DFT results

## rhombohedral AlBiO3
PET-MAD-S 1.6 (machine-learned potential) results
volume: 11.1 Å³ per atom

## VPtGa [P63/mmc]
HSE06 hybrid DFT results
remark: not the ground state; doubtful
volume: 14.3 Å³ per atom

## FeTi5 [Cmmm, orthorhombic]
PET-OMat-S (machine-learned potential) results
volume: 15.8 Å³ per atom

## Ti3Cu2In3 [P-62m], +1.6% biaxial strain in the (0001) plane
SevenNet-l3i5 (machine-learned potential) results
volume: 18.0 Å³ per atom

## MgSe2Te4Zn5 [P3m1, trigonal], -2.4% equibiaxial strain in (0001)
GGA-PBEsol results
volume: 25.9 Å³ per atom

## Al3CoHf3Pt2 [P-62m, hexagonal]
optB88-vdW results
volume: 16.8 Å³ per atom

## Cd5PRu6 [Immm, orthorhombic]
r2SCAN meta-GGA results
volume: 16.0 Å³ per atom

## CH8N4O4Te [P-1], -1% biaxial strain in the (100) plane
r2SCAN+rVV10 results
volume: 9.0 Å³ per atom

## Ni3Ti4 [P6/mmm, hexagonal]
r2SCAN meta-GGA results
volume: 13.6 Å³ per atom

## Li2HgSnS2Te2 [C2]
HSE06 hybrid DFT results
volume: 27.6 Å³ per atom

## Lu2SSe2 [C2/m], Immm order
r2SCAN meta-GGA results
volume: 26.0 Å³ per atom

## C9H4Cl3IO [P-1, triclinic], pressurized to 6 GPa
rVV10 results
volume: 11.9 Å³ per atom
experiment: C9H4Cl3IO (P-1) at ambient pressure: volume = 15.76 Å³/atom (296 K, diffraction)

## carbon diselenide (CSe2) [R-3m, rhombohedral]
r2SCAN+D3(BJ) results
volume: 30.0 Å³ per atom

## Ag2PdO2 [Immm], +1% biaxial strain in the (010) plane
DFT-LDA results
volume: 13.0 Å³ per atom
experiment: unstrained Ag2PdO2 (Immm): volume = 13.56 Å³/atom (diffraction)

## AlCu4 [I4/m, tetragonal]
r2SCAN meta-GGA results
volume: 12.0 Å³ per atom

## silicon ditelluride (SiTe2) [I-42d, tetragonal], pressurized to 6 GPa
GGA-PBEsol results
volume: 26.3 Å³ per atom

## Co2RuSi4W2 [P3m1, trigonal]
r2SCAN+rVV10 results
volume: 14.3 Å³ per atom

## PdPtSi2 [P4mm, tetragonal], uniaxially strained by -1% along [100]
HSE03 results
volume: 14.2 Å³ per atom

## ψ-Au3In2, +1.6% equibiaxial strain in (10-10)
GGA-PBEsol results
volume: 20.8 Å³ per atom

## CdNi2 [Pnma]
r2SCAN meta-GGA results
volume: 13.2 Å³ per atom

## Ca2Cu9Sr [R-3m, rhombohedral], -1% equibiaxial strain in (0001)
PET-OMat-S (machine-learned potential) results
volume: 16.6 Å³ per atom

## Au8Bi2Sb [C2/m]
GGA-PBEsol results
volume: 20.6 Å³ per atom

## WMo7 [Fm-3m]
MACE-MPA-0 (machine-learned potential) results
volume: 16.4 Å³ per atom

## Rh2NiCuAl4 [Amm2]
r2SCAN meta-GGA results
volume: 12.8 Å³ per atom